First-principles data

As measured, unstrained H4NF (P63mc) has a volume of 10.17 Å³/atom (diffraction). According to DFT (LDA), H₄NF Ih (-0.5% biaxial strain parallel to (0001)) has a volume of 10 Å³/atom.

At the optB86b-vdW level, TiRu2Cu [P4/mmm] (on the lattice of TiRu2Al) shows a density of states within about 0.2 eV of the Fermi level of 1.234 states/eV per atom and a mean Fermi velocity of 3.154 10⁵ m/s.

At the HSE06@PBE level, InGa3Al2N6 [Cm] shows a calculated band gap of 3.0 eV.

As measured, unstrained MgTe (zincblende, F-43m) has a band gap of 3.4 eV (direct, low temperature). According to DFT (LDA), MgTe [Fm-3m] (+2% uniaxial strain along [111]) has a calculated smallest direct gap of 2.065 eV.